Computed values

At the SCAN level, ZnMg₃O₄ (Pm3̄m) ((001) plane strained biaxially by +1.6%, remaining dimensions unchanged) shows an E_strained − E_unstrained of 5.672 meV per atom and a direction-averaged in-plane stress σ_ip (positive for tension) of 6.259 GPa.
At the DFT (r2SCAN) level, NbScBa₂O₆ (Pmm2) (remark: doubtful: it includes the strain energy of another functional's geometry) shows a formation enthalpy of -3.35 eV/atom.
According to GW (G0W0 from PBE), Ba₂CsAsCl₂ (P6̄m2) (uniaxial ε_[112̄0] = +2.25%, ε_⊥ = 0) has a calculated band gap of 1.73 eV.
According to DFT (PBE), TiGeSi₂N₄O₂ (P1) (uniaxially strained by -1% along [010]) has a calculated band gap of 2.58 eV.
According to PET-OMat-S (machine-learned potential), Li₂Ba (P6/mmm) (remark: without LO-TO splitting) has an ω_max(Γ) of 262 cm-1.
According to HSE06+D3(BJ), InAlSb2 (P-4m2) (at 2 GPa) has a calculated minimum vertical band gap of 1.878 eV.
According to Tersoff (force field), high quartz (SiO₂) has an atomic volume of 14.3 Å^3/atom. In the lab, it shows a volume of 13.23 Å³/atom (diffraction).
At the DFT (LDA) level, In₅Y₃N₈ (Cmm2) shows a formation enthalpy of -0.81 eV/atom.
At the DFT (PBE) level, CoZrN₂ (R3̄m) (remark: not the ground state) shows a D(E) averaged from about 0.2 eV below to about 0.2 eV above E_F of 0.600 states/eV per atom, an avg. Fermi velocity v_F of 2.787 10⁵ m/s, a spin polarization near the Fermi level of 92.08 % and a maximum site-projected spin moment of 0.862 μB.
According to DFT (PBE), GeSi₃ (P3m1) (biaxially strained by +2.4% in the (0001) plane) has a lowest zone-centre optic mode frequency (negative when imaginary) of 86.64 cm-1.
At the hybrid DFT (HSE06) level, a two-dimensional structure of ReMo₂NbS₈ (under an in-plane biaxial strain of +1%) shows a calculated band gap of 1.51 eV.
At the AM05 level, Al₃AsSb₂ (P4̄m2) (remark: doubtful: it includes the strain energy of another functional's geometry) shows a formation enthalpy of -0.18 eV/atom.